Simulation summary

Ga2GeTe [I-42d] by r2SCAN+D3(BJ) -> formation enthalpy -0.23 eV/atom
NiAs-type BaO [P6_3/mmc] by PBEsol -> wavenumber of the lowest-lying optical phonon at the Brillouin zone centre (negative if imaginary) 82.58 1/cm
AlBr2I [P-1], at 6 GPa by DD-PBE0 -> calculated direct band gap 4.432 eV
Au3In2Sn [R32] by PBEsol -> ħω_p (directional average) 7.205 eV, ħω_p,ab 6.749 eV, intraband plasma energy for polarisation parallel to the c axis 8.040 eV, ρ_0λ averaged over transport directions 10.39 10⁻¹⁶ Ω m², bulk resistivity × MFP, basal plane 11.84 10⁻¹⁶ Ω m², (ρλ)_c 8.340 10⁻¹⁶ Ω m²
O4PSb [Cmcm] by LDA -> volume 12.9 Å³/atom
Be2CdZnSe4 [P3m1] by r2SCAN+D3(BJ)-ATM -> static relative permittivity 8.7
AuSbSr [P-6m2] by SevenNet-l3i5 (machine-learned potential) -> elastic stiffness constant C44 9.36 GPa, Poisson's ratio (Voigt–Reuss–Hill average) 0.328, longitudinal sound velocity v_l (polycrystalline) 2.748 km s⁻¹, polycrystalline transverse sound velocity 1.389 km s⁻¹, Debye temperature derived from elastic moduli 150.0 K
CdSc2SeTe3 [P1] by LDA -> formation enthalpy -0.80 eV/atom
CsNaP2Zn2 [P4mm] by r2SCAN (remark: without LO-TO splitting) -> highest optical phonon frequency at Γ 301 1/cm
AgRhS2 [R-3m] by r2SCAN -> formation enthalpy -0.47 eV/atom
ordered Ga0.125Al0.875N [P3m1] by r2SCAN -> volume 10.5 Å³/atom
pyrite-type PtSb2 by r2SCAN -> volume 22.9 Å³/atom; vs experimental value: volume = 22.28 Å³/atom (diffraction)